{"compound": "monoclinic ordered MoS1.5Se0.5", "space_group": "P2_1/m", "method": "rev-vdW-DF2", "volume [Å³/atom]": 19}
{"compound": "orthorhombic InCa2N", "space_group": "Cmcm", "method": "PET-OMAD-S (machine-learned potential)", "formation energy [eV/atom]": -0.8}
{"compound": "2H-WSSe", "space_group": "P63mc", "system": "sheet, 1 layer", "method": "vdW-DF-cx", "computed band gap [eV]": 1.8, "measured": "WSSe (P3m1): optical gap 1.9 eV (film, 1 layer, 0 K, photoluminescence)"}
{"compound": "(110) GaAs surface", "system": "t_film = 6.1 Å", "method": "PBE", "ionization energy [eV]": 5.0, "measured": "ionisation energy 5.5 eV (zinc blende, single crystal, (110) face, cleaved in UHV)"}
{"compound": "(10-10) δ-SnAu surface", "system": "t_film = 3.8 Å", "method": "PBEsol", "density of states within about 0.2 eV of the Fermi level [states/eV per atom]": 0.643}
{"compound": "monoclinic Cr3Ag3Se2STe3", "space_group": "Cm", "method": "PBEsol", "volume [Å³/atom]": 22}
{"compound": "SnGeS2Se2", "system": "sheet", "method": "r2SCAN", "remark": "doubtful", "electron affinity [eV]": 5.7}
{"compound": "InAl2N3", "space_group": "P3m1", "system": "Hg substituting for Al (site 1 of 4), 1 in 12", "method": "SevenNet-l3i5 (machine-learned potential)", "substitution energy [eV]": 5.8}
{"compound": "(10-10) wurtzite ZnSe surface", "space_group": "P6_3mc", "system": "t_film = 13.8 Å", "method": "r2SCAN", "electron affinity [eV]": 3.8, "measured": "ZnSe (F-43m): electron affinity 4.09 eV (approximate value)"}
{"compound": "(100) orthorhombic CoMnF4 surface", "space_group": "Cmmm", "system": "t_film = 10.1 Å", "method": "r²SCANh", "remark": "not the ground state", "computed band gap [eV]": 1.5}
{"compound": "MnCo4Ni3", "space_group": "P-4m2", "method": "WC", "density of states within about 0.4 eV of the Fermi level [states/eV per atom]": 1.139, "spin polarisation near the Fermi level [%]": -24.57, "largest spin moment on one atom [μB]": 2.845}
{"compound": "trigonal Ti2ZrN3", "space_group": "P-3m1", "system": "neutral zirconium monovacancy, 24-site supercell, all Δμ = 0 relative to the elemental phases", "method": "optB88-vdW", "remark": "doubtful: it includes the strain energy of another functional's geometry", "formation energy [eV]": 2.5}
{"compound": "(010) orthorhombic AgMgN surface", "space_group": "Pnma", "system": "t_film = 7.1 Å", "method": "RPBE", "remark": "doubtful", "density of states within about 0.2 eV of the Fermi level [states/eV per atom]": 0.197}
{"compound": "(110) double perovskite MoZnBa2O6 surface", "system": "t_film = 11.6 Å", "method": "PBE", "surface energy [J/m2]": 0.7}
{"compound": "(100) orthorhombic ordered PtGe0.5Si0.5 surface", "space_group": "Pmn2_1", "system": "t_film = 5.4 Å", "method": "LDA", "work function [eV]": 5.0}
{"compound": "Sb4AsTe4Br", "system": "neutral tellurium monovacancy (site 1 of 4) in a sheet, supercell size: 20 atoms", "method": "PBE", "remark": "doubtful", "electron affinity [eV]": 5.1}
{"compound": "trigonal AlGaNP", "space_group": "P3m1", "system": "neutral aluminum on the gallium site, 36-site supercell, all Δμ = 0 relative to the elemental phases", "method": "PBEsol", "remark": "doubtful: it includes the strain energy of another functional's geometry", "formation energy [eV]": -1.1}
{"compound": "trigonal Sn3SrBa2O9", "space_group": "P-3m1", "method": "PBE", "formation energy [eV/atom]": -2.1}
{"compound": "(001) monoclinic MgSiO3 surface", "space_group": "C2/m", "system": "t_film = 22.1 Å", "method": "revPBE", "remark": "doubtful: it includes the strain energy of another functional's geometry", "surface energy [J/m2]": 1.5}
{"compound": "monoclinic ordered BeHf0.25Ti0.75Si", "space_group": "P2/m", "system": "neutral titanium monovacancy (site 3 of 3), supercell size: 24 atoms", "method": "PW91", "density of states within about 0.4 eV of the Fermi level [states/eV per atom]": 0.357}
{"compound": "ordered VCl1.5Br1.5", "system": "atomically thin sheet", "method": "r2SCAN", "largest spin moment on one atom [μB]": 1.829}
{"compound": "rhombohedral ordered Sc0.8In0.2N", "space_group": "R-3m", "system": "neutral nitrogen monovacancy (site 3 of 3), 30-site supercell, all Δμ = 0 relative to the elemental phases", "method": "PBE", "remark": "doubtful: it includes the strain energy of another functional's geometry", "formation energy [eV]": 4.0}
{"compound": "monoclinic RbH2ZnOI3", "space_group": "Cc", "method": "PBEsol", "density [g/cm³]": 3.999, "mean distance to the nearest neighbour [Å]": 2.021, "lattice constant a [Å]": 10.80, "lattice constant b [Å]": 10.24, "lattice constant c [Å]": 8.250, "β of the conventional cell [°]": 90.22}
{"compound": "monoclinic ordered Sn0.25Si0.75O2", "space_group": "C2/m", "system": "neutral oxygen monovacancy (next to 2 Si and 1 Sn), supercell size: 48 atoms", "method": "HSE06@PBE", "computed widest gap near the Fermi level [eV]": 4.583, "computed gap between filled and empty levels [eV]": 4.583}